Computed values

Fe$_2$NaTe$_4$Tl (C2, no. 5) | PBEsol | largest on-site spin moment: 2.567 Bohr magnetons
SnTe$_2$Zn (R3m, no. 160) | LDA | E$_{form}$: -0.19 eV per atom
BiIrZr (F$\bar{4}$3m, no. 216), on the lattice of ZrIrSb | r2SCAN | mean NN distance: 2.741 angstrom | average of the 4 shortest interatomic distances from the Bi site: 2.741 angstrom
Ca$_4$ClIN$_2$ (P$\bar{6}$m2, no. 187), at 2 GPa | MACE-MPA-0+D3(BJ) (machine-learned potential) | lowest optical-branch frequency at the BZ center (negative for an imaginary mode): 71.94 cm-1
AlAsGaN (P222$_1$, no. 17) | PBEsol | room-temperature resistivity: 66.9 uOhm cm
CaCs$_2$I$_4$ (I4/mmm, no. 139), +1.6% biaxial strain in the (001) plane | PBEsol+SOC | computed bandgap energy: 3.46 eV
AlF$_6$KSn (P1, no. 1) | PBEsol | low-frequency dielectric constant: 18.8
anti-Ruddlesden-Popper Ca$_4$OSb$_2$ (I4/mmm, no. 139) | PBEsol (remark: doubtful) | mean high-frequency relative permittivity: 9.264 | long-wavelength refractive index n$_∞$ averaged over polarisation directions: 3.044
InSb$_2$Sn (Cmmm, no. 65), on the lattice of AuSnSb2 | HISS | lowest optical-branch frequency at the BZ center (negative for an imaginary mode): -85.33 cm-1
CaInP (P3m1, no. 156) | r2SCAN | unit-cell parameter a: 4.055 angstrom | unit-cell parameter c: 5.486 angstrom | ρ: 3.952 g/cm³ | mean NN distance: 2.744 angstrom
BN (P$\bar{6}$m2, no. 187), -4.5% uniaxial strain along [1-100] | rev-vdW-DF2 | atomic volume: 8.5 Å³/atom; vs measured: unstrained BN (F-43m): volume 5.91 Å³/atom (diffraction)
Al$_2$As$_3$Ga (P3m1, no. 156), +2% biaxial strain in the (10-10) plane, other dimensions held | r2SCAN | strain energy per atom: 9.970 meV/atom | average in-plane normal stress (+ tensile, − compressive): 3.396 GPa